At the optB88-vdW level, H1 Sc1 Te3 Zn2 [P-6m2] (fixed ScZn2Te3F cell) shows an electronic density of states near the Fermi level (within about 0.2 eV) of 0.163 states/eV per atom. According to r2SCAN meta-GGA, cubic ZrO2 [Fm-3m] has an atomic volume of 11 Å3/atom. Experiment gives ZrO2 (Fm-3m) a volume of 10.99 Å³/atom (diffraction). At the PBE+U level, Co2SnO5 [C2/c] shows an atomic volume of 11 Å3/atom. According to GGA-PBE, Au2 Cs1 Rb1 [P4/mmm] has a unit cell dimension a of 4.287 Å, a cell parameter along the c axis of 8.558 Å, a crystallographic density D_x of 6.463 g/cc and a mean distance to the closest neighbouring atom of 3.678 Å. According to r2SCAN meta-GGA, a two-dimensional crystal of tungsten diselenide has a CBM depth below vacuum of 3.7 eV. According to PET-OMat-S (machine-learned potential), Ni2 Sb1 V1 [Fm-3m] (fixed Ni2MnSb cell) has an elastic constant C11 of 133.1 GPa, an elastic constant C12 of 158.7 GPa and an elastic constant C44 of 62.86 GPa. At the SevenNet-l3i5 (machine-learned potential) level, Ge1 Sb2 Sn1 Te5 [P1] (P1 chemical order, 56% hetero-pairs) shows a G_Hill of 11.26 GPa, a VRH-averaged elastic modulus E of 28.72 GPa, a frequency of the highest optical mode at Γ in the computed cell of 152.8 cm⁻¹ and a ΔE relative to the Cm configuration of 0.175 meV per atom. According to GFN1-xTB (tight binding), S1 Se1 W1 [Cm] (biaxially strained by +1.6% in the (100) plane) has a calculated band gap E_g of 1.4 eV. Experiment gives S1 Se1 W1 (P3m1) an optical gap of 1.89 eV (film, 1 layer, 4 K, reflectance contrast and photoluminescence). According to MACE-MPA-0 (machine-learned potential), As4 Ge1 Si1 Zn2 [Pc] has a bulk modulus B of 70 GPa. According to HSE06@PBE, a sheet of Pt4Tl2Bi3Cl3 (remark: doubtful) has a CBM depth below vacuum of 3.7 eV. According to GLLB-SC, Ag1 Li1 Nb2 O6 [R3] (biaxially strained by +3.6% in the (0001) plane) (remark: doubtful) has a hole effective mass m_h* harmonically averaged over directions of 2.797 mₑ. According to GLLB-SC, Al1 In1 Se1 Te1 [P3m1] (biaxially strained by +1.6% in the (0001) plane) has a hole effective mass m_h* harmonically averaged over directions of 0.360 mₑ.